First-principles data

## BaBiO6Ta (space group P312)
PBEsol results
elastic constant C13: 45.61 GPa
elastic constant C33: 80.50 GPa
elastic constant C44: 28.93 GPa
Poisson's ratio (Hill average): 0.325
longitudinal speed of sound in a polycrystal: 4.199 km/s
transverse speed of sound in a polycrystal: 2.140 km/s

## Cd3HgSe4Sn4 (space group P3m1)
HSE06 results
remark: doubtful: this method may have relaxed the cell to another structure than the given one
volume: 29.4 Å³/atom

## Al4Cu2MoNb (space group P-4m2)
PET-OMat-S (machine-learned potential) results
remark: without LO-TO splitting
highest zone-center phonon: 404 cm-1

## nickel carbide (space group R-3c), +2.4% biaxial strain in the (0001) plane, other dimensions held
PBEsol results
density of states within about 0.2 eV of the Fermi level: 0.667 states/eV per atom
energy relative to the unstrained cell: 15.64 meV/atom
mean in-plane stress, positive in tension: 10.22 GPa

## half-Heusler LiZnAs (space group F-43m), -2% uniaxial strain along [110]
PBEsol on HSE06 bands + SOC results
electron mobility at 300 K (mean over directions): 276.6 cm²/(V s)
electron mobility at 300 K (along the stress): 253.7 cm²/(V s)
electron mobility at 300 K (across the stress, on average): 288.1 cm²/(V s)
hole mobility at 300 K (mean over directions): 288.4 cm²/(V s)
hole mobility at 300 K (along the stress): 518.3 cm²/(V s)
hole mobility at 300 K (across the stress, on average): 173.4 cm²/(V s)
experimental value: LiZnAs (F-43m): hole mobility = 30 cm²/(V s) (1e+17 carriers per cm³, 295 K, Hall mobility, Hall effect); unstrained LiZnAs (F-43m): electron mobility = 4.8 cm²/(V s)

## Al3LuPt2 (space group P6/mmm)
r2SCAN results
remark: without LO-TO splitting
highest zone-center phonon: 494 cm-1

## Ni2Sc3Zn (space group P4/mmm)
HISS results
density of states within about 0.4 eV of the Fermi level: 0.464 states/eV per atom

## CdMg2O4Zn (space group I-42m), +2.4% biaxial strain in the (001) plane, other dimensions held
PBE0-1/3 results
computed smallest direct gap: 4.312 eV

## Hf2ScN (space group P63/mmc), +1.2% uniaxial strain along [11-20]
PBEsol results
remark: without LO-TO splitting
highest zone-center phonon: 501 cm-1

## LiZnP (space group F-43m), -3% biaxial strain in the (111) plane
PBEsol+D3 results
energy relative to the unstrained cell: 15.51 meV/atom
mean in-plane stress, positive in tension: -5.820 GPa

## TiRh7 (space group Fm-3m), +1% biaxial strain in the (001) plane
HSE06 results
remark: without LO-TO splitting
highest zone-center phonon: 257 cm-1

## CoMn2Sn (space group F-43m), +1.2% uniaxial strain along [111]
r2SCAN results
volume: 15.0 Å³/atom

## H2Hg2O3 (space group P-3m1)
vdW-DF-cx results
remark: without LO-TO splitting
highest zone-center phonon: 3465 cm-1

## AlAs4In4Sb (space group R3m)
MGGAC results
hole mass (harmonic mean over directions): 0.197 m_e

## CN3TaTi3 (space group P4mm)
PBEsol results
density of states within about 0.2 eV of the Fermi level: 0.377 states/eV per atom
shear modulus (Hill average): 201.5 GPa
Young's modulus (Hill average): 495.6 GPa
elastic constant C11: 550.2 GPa
elastic constant C12: 248.7 GPa
elastic constant C13: 113.4 GPa

## AlAs2Ga2InSb2 (space group Pm)
r2SCAN results
density: 5.145 g/cm³
mean distance to the nearest neighbour: 2.536 Å
lattice constant a: 6.970 Å
lattice constant b: 4.249 Å
lattice constant c: 7.352 Å
β of the conventional cell: 90.03 °

## CrRbS2 (space group R3m), -2% biaxial strain in the (10-10) plane
HSE06 results
largest spin moment on one atom: 3.031 μB
energy relative to the unstrained cell: 7.022 meV/atom
mean in-plane stress, positive in tension: -2.674 GPa

## CdHg2MgTe4 (space group Pm)
HSE06 results
computed band gap: 1.06 eV

## Au4Cu2Ga (space group I4/mmm)
r2SCAN results
volume: 16.5 Å³/atom

## GdNi2 (space group Fd-3m)
MACE-MPA-0 (machine-learned potential) results
remark: without LO-TO splitting
highest zone-center phonon: 222 cm-1

## Ca2Y2AgAuTe6 (space group Amm2), +1% biaxial strain in the (001) plane
PBEsol results
lowest optical phonon at the zone centre (negative if imaginary): 14.75 cm⁻¹

## rock-salt calcium selenide (space group Fm-3m)
B3PW91 results
computed smallest direct gap: 4.689 eV
experimental value: smallest direct gap = 4.9 eV (NaCl type, single crystal, 2 K, direct gap at X point)

## GeYZn2 (space group P4/mmm), +1.6% biaxial strain in the (001) plane
HSE06 results
density of states within about 0.2 eV of the Fermi level: 0.237 states/eV per atom
mean Fermi velocity: 10.66 10⁵ m/s
energy relative to the unstrained cell: 5.618 meV/atom
mean in-plane stress, positive in tension: 2.865 GPa

## magnesium metasilicate ilmenite
r2SCAN+D3(BJ) results
formation energy: -3.07 eV/atom
experimental value: formation enthalpy = -1490 kJ/mol, or -3.0875 eV/atom (ilmenite, 298 K)